Simulation summary

CoFe, (010) film, about 10 Å thick ({110} on the underlying cubic axes), with Ti for the outermost Fe by DFT (PBEsol) (remark: doubtful) → E_vac − EF 3.94 eV
BiSb₃Te₄Se₂, neutral Sb vacancy defect (Vac_{Sb}) (next to 3 Se and 3 Te) in a sheet, 20-atom cell by DFT (PBEsol) (remark: doubtful) → E_vac − EF 5.34 eV
SnPb₄Se₅(100) surface (space group No. 139), 6.4 Å film by DFT-LDA → E_vac − EF 4.33 eV
ZrTi2 (space group P-6m2), (11-20) surface, 7.0 Å film by DFT-LDA → E_vac − EF 4.39 eV
NiCo₂Si₆(100) surface (space group No. 71), 5.7 Å film by DFT-LDA → E_vac − EF 5.06 eV
MgH₄ZnO₄, neutral H vacancy defect (Vac_{H}) (site 1 of 2) in a sheet, 20-atom cell by DFT (PBE) (remark: doubtful) → E_vac − EF 4.55 eV
dhcp Al (space group P63/mmc), (0001) surface, 4.7 Å film by DFT (PBEsol) → E_vac − EF 4.20 eV; vs expt.: Al (phase not stated): work function = 4.28 eV (electrode, literature value used for barrier calculation)
Ga₂La, (11-20) film, about 8 Å thick, with Cu for the outermost Ga by DFT (PBE) → E_vac − EF 3.28 eV
ThCr2Si2-type Rh₂BaAs₂(101) surface, 7.7 Å film by DFT (PBEsol) → E_vac − EF 3.82 eV
Al₂RhIr(110) surface (space group No. 123), 6.3 Å film by r2SCAN meta-GGA → E_vac − EF 4.93 eV
delta′-niobium mononitride(10-10) surface (space group No. 194), 7.7 Å film by DFT (PBEsol) → E_vac − EF 3.67 eV; vs expt.: NbN (phase not stated): work function = 3.92 eV
CuZr2 (space group I4/mmm), (110) surface, 11.3 Å film by DFT-LDA → E_vac − EF 4.17 eV
MnP-type IrSi (space group Pnma), (001) surface, 12.5 Å film by DFT (PBE) → E_vac − EF 4.71 eV; vs expt.: IrSi (Pnma): work function = 5.08 eV (photoemission in UHV)
MoNbO₄, sheet by DFT (PBEsol) → E_vac − EF 7.39 eV
MnP-type PdSi (space group Pnma), (100) surface, 11.2 Å film by DFT (PBE) → E_vac − EF 4.84 eV
Zr₂ScC₃(001) surface (space group No. 139), 20.8 Å film by DFT-LDA → E_vac − EF 4.63 eV
ZrTe2 (space group P-3m1), sheet, 1 layer by PBE+rVV10L → E_vac − EF 4.88 eV
Al₃Ru₂, (001) film, about 7 Å thick by DFT (PBE) → E_vac − EF 3.41 eV
NiIrSi₂(010) surface (space group No. 26), 6.0 Å film by r2SCAN meta-GGA → E_vac − EF 4.81 eV
bcc molybdenum(110) surface, 4.4 Å film by DFT (PBE) → E_vac − EF 4.38 eV; vs expt.: work function = 4.95 eV ((110) face)
rock-salt tantalum monocarbide(001) surface, 8.9 Å film by DFT (PBE) → E_vac − EF 3.46 eV; vs expt.: work function = 4.3 eV ((001) face, experiment quoted from Aizawa)
Ni₂LaP₂(100) surface (space group No. 139), 4.0 Å film by r2SCAN meta-GGA → E_vac − EF 3.43 eV
hcp ruthenium metal(10-10) surface, 14.0 Å film by DFT (PBE) → E_vac − EF 4.79 eV; vs expt.: work function = 4.6 eV (single crystal, (10-10) face, recommended from several methods)
PtNiGe2 (space group Pmn21), (010) surface, 5.6 Å film by r2SCAN meta-GGA → E_vac − EF 4.65 eV